First-principles data

compound; symmetry; method; V/N [Å³/atom]; expt.
Rb2NbSeI2Br3; Fmm2, no. 42; HISS; 36.6; -
YNi2Al; P63/mmc; rev-vdW-DF2; 16.4; -
AgNO3; R-3c; PBEsol+U; 12.8; AgNO3 (Pbca): volume 12.97 Å³/atom (diffraction)
Cu4SnBi; F-43m, no. 216; PBEsol; 15.9; -